First-principles data

We ran r2SCAN on Co4Mn3Si (I4/mmm) and found that its calculated energy band gap is 0.0 eV. We ran HSE06 on F2Sr2Te (I4/mmm) and found that its calculated energy band gap is 3.2 eV. We ran r2SCAN on MgGeN2 (I-42d) and found that its calculated energy band gap is 3.1 eV. Experimentally, MgGeN2 (Pna21) has a band gap of 4.28 eV (film, optical transmittance). We ran r2SCAN on cubic PbTiO3 (Pm-3m) and found that its calculated energy band gap is 1.9 eV.